Calculated properties

crystal  space group  theory  volume [Å³/atom]  expt.
GaP  -  optB88-vdW  21.3  volume 20.24 Å³/atom (diffraction)
AlBN₂  Cm, No. 8  PBE  8.8  -
Bi₃Ca₈SbO₂  Amm2, No. 38  PBE  26.8  -
Si  C2/m  PBE  21.2  Si (Fd-3m): volume 20.02 Å³/atom (300 K, diffraction)